Formula  Symmetry  Case  Theory  Result  experiment
Fe5B2Si  I4/mcm  -0.75% uniaxial strain along [001]  PBE  lattice constant a 5.541 Å; unit cell dimension c 10.26 Å; crystallographic density D_x 6.937 g/cc; ⟨d_NN⟩ 2.108 Å; shortest Fe–X distance (X in the first shell) 2.141 Å; longest center-to-vertex distance in the Fe coordination polyhedron 2.564 Å  unstrained Fe5B2Si (tetragonal Cr5B3-type, I4/mcm): a = 5.556, c = 10.348 Å (X-ray powder diffraction)
YNb  Cm  under uniaxial strain of -2% in the [100] direction  PBE  lattice constant a 9.130 Å; b lattice parameter 6.086 Å; unit cell dimension c 6.021 Å; crystallographic density D_x 6.155 g/cc; ⟨d_NN⟩ 2.889 Å; shortest Nb–X distance (X in the first shell) 2.585 Å  -
PbCdSSe  P3m1  under uniaxial strain of +1% in the [11-20] direction  r2SCAN  lattice constant a 4.059 Å; unit cell dimension c 6.985 Å; crystallographic density D_x 7.122 g/cc; ⟨d_NN⟩ 2.842 Å; shortest S–X distance (X in the first shell) 2.733 Å; longest center-to-vertex distance in the S coordination polyhedron 3.061 Å  -
FePt2Cu  Pmmm  under uniaxial strain of -2% in the [010] direction  PBEsol  lattice constant a 3.610 Å; b lattice parameter 3.796 Å; unit cell dimension c 3.921 Å; crystallographic density D_x 15.75 g/cc; ⟨d_NN⟩ 2.619 Å; shortest Fe–X distance (X in the first shell) 2.619 Å  unstrained FePt2Cu (tulameenite, P4/mmm): density 15.6 g/cm³ (calculated from lattice constants, X-ray cell)
ordered Hf0.25Ti0.75Si  Pmm2  -  PBE  lattice constant a 3.695 Å; b lattice parameter 7.647 Å; unit cell dimension c 4.353 Å; crystallographic density D_x 5.864 g/cc; ⟨d_NN⟩ 2.639 Å  -
Fe3Co2Ni2  Cm  +4.5% biaxial strain in the (010) plane  PBEsol  lattice constant a 8.771 Å; b lattice parameter 3.818 Å; unit cell dimension c 4.815 Å; crystallographic density D_x 8.341 g/cc; ⟨d_NN⟩ 2.375 Å; shortest Ni–X distance (X in the first shell) 2.374 Å  -
CsTiCl3  P63/mmc  -  PBE  lattice constant a 7.641 Å; unit cell dimension c 5.656 Å; crystallographic density D_x 3.334 g/cc; ⟨d_NN⟩ 2.750 Å; shortest Cs–X distance (X in the first shell) 3.660 Å; longest center-to-vertex distance in the Cs coordination polyhedron 3.822 Å  -
FeCo2Si6  P-3m1  under uniaxial strain of +1% in the [0001] direction  PBEsol  lattice constant a 3.745 Å; unit cell dimension c 9.342 Å; crystallographic density D_x 5.008 g/cc; ⟨d_NN⟩ 2.303 Å; shortest Co–X distance (X in the first shell) 2.291 Å; longest center-to-vertex distance in the Co coordination polyhedron 2.324 Å  -
Au2InSnSb2  R3m  under uniaxial strain of +1.5% in the [0001] direction  PBE  lattice constant a 4.875 Å; unit cell dimension c 23.00 Å; crystallographic density D_x 9.167 g/cc; ⟨d_NN⟩ 2.905 Å; shortest Sn–X distance (X in the first shell) 2.878 Å; longest center-to-vertex distance in the Sn coordination polyhedron 3.425 Å  -
HfZr3N4  P4/mmm  +1.2% biaxial strain in the (001) plane  PBE  lattice constant a 3.280 Å; unit cell dimension c 9.104 Å; crystallographic density D_x 8.618 g/cc; ⟨d_NN⟩ 2.265 Å; shortest Hf–X distance (X in the first shell) 2.244 Å; longest center-to-vertex distance in the Hf coordination polyhedron 2.319 Å  -
AlTaO4  Pbcn  +1% biaxial strain in the (001) plane  PBEsol  lattice constant a 4.519 Å; b lattice parameter 11.41 Å; unit cell dimension c 4.726 Å; crystallographic density D_x 7.411 g/cc; ⟨d_NN⟩ 1.893 Å; shortest Al–X distance (X in the first shell) 1.877 Å  AlTaO4 (Pbcn): a = 4.473, b = 11.308, c = 4.775 Å (diffraction, on the paper's own axes); unstrained AlTaO4 (alumotantite, Pbcn): density 7.47 g/cm³
Ca2Ni6P5  I4/mmm  pressurized to 6 GPa  PBEsol  lattice constant a 3.774 Å; unit cell dimension c 23.33 Å; crystallographic density D_x 5.867 g/cc; ⟨d_NN⟩ 2.327 Å; shortest Ni–X distance (X in the first shell) 2.216 Å; longest center-to-vertex distance in the Ni coordination polyhedron 2.669 Å  -
Tl5InBi6  I4/mmm  -  PBEsol  lattice constant a 5.915 Å; unit cell dimension c 20.28 Å; crystallographic density D_x 11.19 g/cc; ⟨d_NN⟩ 3.357 Å  -
CdZnTe2  Pmm2  +0.5% biaxial strain in the (001) plane  PBE  lattice constant a 4.534 Å; b lattice parameter 4.535 Å; unit cell dimension c 19.20 Å; crystallographic density D_x 5.463 g/cc; ⟨d_NN⟩ 2.751 Å; shortest Te–X distance (X in the first shell) 2.703 Å  -
SiCO4  Cmmm  pressurized to 20 GPa  LDA  lattice constant a 5.609 Å; b lattice parameter 5.529 Å; crystallographic density D_x 4.527 g/cc; shortest O–X distance (X in the first shell) 1.601 Å; volume strain ε_V -9.209 %  -
ordered Ni2Ge0.5Si0.5  P-6m2  pressurized to 7.5 GPa  PBEsol  lattice constant a 3.885 Å; unit cell dimension c 4.901 Å; crystallographic density D_x 8.695 g/cc; ⟨d_NN⟩ 2.299 Å; shortest Ge–X distance (X in the first shell) 2.243 Å; longest center-to-vertex distance in the Ge coordination polyhedron 2.565 Å  -
PbSnO2  -  sheet  PBE  lattice constant a 3.941 Å; ⟨d_NN⟩ 2.291 Å; geometric thickness (center to center of the outermost atoms) 2.388 Å; shortest Sn–X distance (X in the first shell) 2.278 Å; longest center-to-vertex distance in the Sn coordination polyhedron 2.278 Å  -
TiO2(B)  -  -  r2SCAN  lattice constant a 12.21 Å; b lattice parameter 3.744 Å; unit cell dimension c 6.560 Å; crystallographic density D_x 3.699 g/cc; ⟨d_NN⟩ 1.856 Å; angle β between the conventional lattice vectors a and c 107.0 °  a = 12.197, b = 3.754, c = 6.535 Å (on the paper's own axes), density 3.73 g/cm³ (TiO2(B), monoclinic)
TiFeTe4  P2/m  under biaxial strain of -3% in the (100) plane  rVV10  lattice constant a 6.686 Å; b lattice parameter 3.728 Å; unit cell dimension c 6.259 Å; crystallographic density D_x 6.537 g/cc; ⟨d_NN⟩ 2.673 Å; shortest Fe–X distance (X in the first shell) 2.636 Å  -
ScAlO3  R-3c  -  r2SCAN  lattice constant a 5.118 Å; unit cell dimension c 12.45 Å; crystallographic density D_x 4.230 g/cc; ⟨d_NN⟩ 1.911 Å  ScAlO3 (perovskite, Pnma): density 4.28 g/cm³
ZrWMo  Imma  under biaxial strain of +1% in the (001) plane  PBEsol  lattice constant a 5.371 Å; b lattice parameter 5.418 Å; unit cell dimension c 7.468 Å; crystallographic density D_x 11.34 g/cc; ⟨d_NN⟩ 2.814 Å; shortest Mo–X distance (X in the first shell) 2.669 Å  -
VAsCl  Amm2  -1.5% biaxial strain in the (100) plane  PBE+D3(BJ)  lattice constant a 13.35 Å; b lattice parameter 3.072 Å; unit cell dimension c 5.058 Å; crystallographic density D_x 5.168 g/cc; ⟨d_NN⟩ 2.462 Å; shortest As–X distance (X in the first shell) 2.566 Å  -
HfNi4Sn  F-43m  -  r2SCAN  lattice constant a 6.836 Å; crystallographic density D_x 11.06 g/cc; ⟨d_NN⟩ 2.550 Å; shortest Hf–X distance (X in the first shell) 2.833 Å; longest center-to-vertex distance in the Hf coordination polyhedron 2.960 Å  -
MgScYO4  Aem2  pressurized to 6 GPa  PBE  lattice constant a 5.422 Å; b lattice parameter 5.345 Å; unit cell dimension c 11.19 Å; crystallographic density D_x 4.549 g/cc; ⟨d_NN⟩ 1.990 Å  -